{"formula": "InAl2SbAs2", "sg": "P3m1", "xc": "LDA", "remark": "without LO-TO splitting", "top optical phonon [cm⁻¹]": 368}
{"formula": "MgHfAu2", "sg": "Fm-3m", "xc": "optB88-vdW", "remark": "without LO-TO splitting", "top optical phonon [cm⁻¹]": 241}
{"formula": "Ti4Ni4In2BiSb", "sg": "I-4", "case": "biaxially strained by -1.5% in the (001) plane", "xc": "HSEsol", "remark": "without LO-TO splitting", "top optical phonon [cm⁻¹]": 290}
{"formula": "SrO (strontium oxide)", "sg": "P63/mmc", "xc": "PBEsol", "remark": "without LO-TO splitting", "top optical phonon [cm⁻¹]": 321, "experiment": "SrO (Fm-3m): highest zone-centre phonon 227 cm⁻¹ (infrared dielectric response)"}